DFT results

Within r²SCAN0, ZnCd$_{4}$SeTe$_{4}$ [I$\bar{4}$m2, #119] (-1.5% (001) biaxial strain) is found to have a theoretical E$_{g}$ of 2.4 eV.
Within HSE06, Ge2S3 [R-3] (+2% uniaxial strain along [0001]) is found to have a theoretical E$_{g}$ of 0.9 eV.
Within r2SCAN, L10 FeNi is found to have a unit cell dimension a of 2.521 Å, a cell parameter along the c axis of 3.531 Å, a crystallographic density D$_{x}$ of 8.477 g/cm3, an average nearest-neighbor distance of 2.509 Å, a minimum first-shell distance around Fe of 2.509 Å and a distance from iron to the furthest atom in its first coordination sphere of 2.521 Å. Experiment gives it a = 2.533, c = 3.582 Å (tetrataenite, X-ray diffraction). Experiment gives FeNi (tetrataenite, P4/mmm) a density of 8.275 g/cm³ (calculated from cell).
HgMn$_{2}$Mg$_{3}$S$_{6}$ [P3m1, #156] was studied in PBEsol (remark: not the ground state), where its theoretical E$_{g}$ equals 0.4 eV.
Within WC, CaKBr$_{3}$ [Cmcm, #63] (remark: without LO-TO splitting) is found to have a highest Γ-point phonon frequency of 222 cm⁻¹.
Within PBEsol, Ga$_{2}$Zn$_{2}$Al$_{2}$Sr [R$\bar{3}$m, #166] is found to have a ΔH$_{f}$ of -0.2 eV/atom.
NiSi2 [Fm-3m] (-2.25% biaxial strain in the (110) plane, other dimensions held) was studied in r2SCAN, where its N(E) within ~0.2 eV of E$_{F}$ equals 0.262 states/eV per atom, its mean Fermi velocity ⟨v$_{F}$⟩ equals 6.358 10⁵ m/s, its direction-averaged Drude plasma frequency equals 5.318 eV, its mean ρ$_{0}$ × λ over crystal directions equals 13.99 10⁻¹⁶ Ω m², its E$_{strain}$ equals 17.13 meV per atom and its average in-plane stress (tensile positive) equals -9.845 GPa. In experiments on unstrained NiSi2 (Fm-3m), the plasma energy is 4.6 eV.
HfTaCN [R3m, #160] was studied in HSE06, where its theoretical E$_{g}$ equals 0.0 eV.
Within PET-OMat-S (machine-learned potential), ordered Zr$_{2}$Ge$_{0.5}$Si$_{0.5}$ [I422, #97] is found to have a volume per atom of 20 Å³ per atom.
Within HSEsol, Mg4SSeTe2 [Cm] is found to have a theoretical minimum direct band gap of 2.406 eV, an isotropic shear modulus μ (Hill approximation) of 15.30 GPa, a Hill Young's modulus E$_{H}$ of 41.22 GPa, a ν$_{VRH}$ of 0.347, a v$_{L}$ (polycrystal) of 4.381 km/s and a polycrystalline shear wave velocity of 2.120 km/s.
Within MS-B86bl, spinel MgV2O4 [Fd-3m] (-1.6% uniaxial strain along [001]) (remark: not the ground state) is found to have a N(E) within ~0.4 eV of E$_{F}$ of 0.472 states/eV per atom, a near-E$_{F}$ spin polarization of 99.44 % and a maximum site-projected spin moment of 1.862 Bohr magnetons. When MgV2O4 (Fd-3m) is measured, the ordered moment is 0.47 μB (for V, the component along c, at a low temperature, by neutron diffraction, on a single crystal).
TiGeO$_{4}$ [I$\bar{4}$m2, #119] (superlattice with a 1 + 1 repeat) was studied in GW (G0W0@PBE), where its theoretical E$_{g}$ equals 4.3 eV.